{"formula": "cubic AuCuHfIn", "sg": "F-43m", "xc": "hybrid DFT (HSE06)", "density of states within about 0.2 eV of the Fermi level [states/eV per atom]": 0.278, "mean Fermi velocity [10⁵ m/s]": 8.614}
{"formula": "tetragonal AlGe2PdSr", "sg": "I-4m2", "xc": "DFT (PBEsol)", "formation energy [eV per atom]": -0.63}
{"formula": "Mg2CdSc6Hg3", "sg": "Cmmm", "case": "on the lattice of Mg2CdSc6Zn3", "xc": "DFT (r2SCAN)", "remark": "without LO-TO splitting", "highest zone-center phonon [cm⁻¹]": 307}
{"formula": "monoclinic CaMgO6WY", "sg": "Cm", "xc": "DFT (r2SCAN)", "mean distance from the Y site to its 6 nearest neighbours [Å]": 2.244}
{"formula": "cubic MgNaSb", "sg": "F-43m", "xc": "DFT (PBEsol)", "remark": "without LO-TO splitting", "highest zone-center phonon [cm⁻¹]": 202}
{"formula": "β-CoGa", "xc": "MS2", "density of states within about 0.2 eV of the Fermi level [states/eV per atom]": 0.571, "mean Fermi velocity [10⁵ m/s]": 2.381}
{"formula": "cubic RhSn2", "sg": "Fm-3m", "xc": "PET-OMAD-S (machine-learned potential)", "volume [Å³ per atom]": 21.0, "measured": "RhSn2 (I4/mcm): volume 19.25 Å³/atom (diffraction)"}
{"formula": "orthorhombic ordered Sr0.5Ca0.5Ir2Ge2", "sg": "Cmmm", "case": "+1.5% biaxial (001) strain at constant perpendicular cell length", "xc": "BEEF-vdW", "density of states within about 0.2 eV of the Fermi level [states/eV per atom]": 0.281, "energy relative to the unstrained cell [meV/atom]": 5.784, "mean in-plane stress, positive in tension [GPa]": 3.279}
{"formula": "trigonal C2SiTi", "sg": "P3m1", "case": "external pressure of 9 GPa", "xc": "DFT (PBEsol)", "volume [Å³ per atom]": 10.9}
{"formula": "cubic AuCuSnZr", "sg": "F-43m", "xc": "MACE-MPA-0 (machine-learned potential)", "remark": "without LO-TO splitting", "highest zone-center phonon [cm⁻¹]": 138}
{"formula": "Ti2CAs", "sg": "P63/mmc", "xc": "DFT (PBEsol)", "volume [Å³ per atom]": 12.9}
{"formula": "tetragonal Ir2NiW", "sg": "I4/mmm", "xc": "SCAN", "remark": "doubtful: it includes the strain energy of another functional's geometry", "formation energy [eV per atom]": -0.28}
{"formula": "monoclinic AlGa2N2Sb", "sg": "Cm", "xc": "DFT (PBEsol)", "remark": "without LO-TO splitting", "highest zone-center phonon [cm⁻¹]": 709}
{"formula": "tetragonal FeSe2Zn", "sg": "P-4m2", "xc": "hybrid DFT (HSE06)", "remark": "not the ground state; doubtful: it includes the strain energy of another functional's geometry", "formation energy [eV per atom]": -0.59}
{"formula": "orthorhombic AlMgSc", "sg": "Imma", "xc": "OFR2", "density of states within about 0.2 eV of the Fermi level [states/eV per atom]": 0.905}
{"formula": "CdZnS2", "sg": "P3m1", "xc": "PET-OMAD-S (machine-learned potential)", "volume [Å³ per atom]": 21.9}